DFT results

Task: estimate the DFT-LDA result for magnesium boronitride [P4/mmm].
Answer: average volume per atom 10.3 Å^3/atom
When Mg3BN3 (P63/mmc) is measured, the volume is 12.46 Å³/atom (diffraction).

Q: What does HSE06 hybrid DFT give for carbon [C2/m]?
A: The effective mass of electrons is 0.42 m₀.
When C (diamond, Fd-3m) is measured, the electron mass is 0.386 m_e (single crystal, conductivity, time-resolved cyclotron resonance).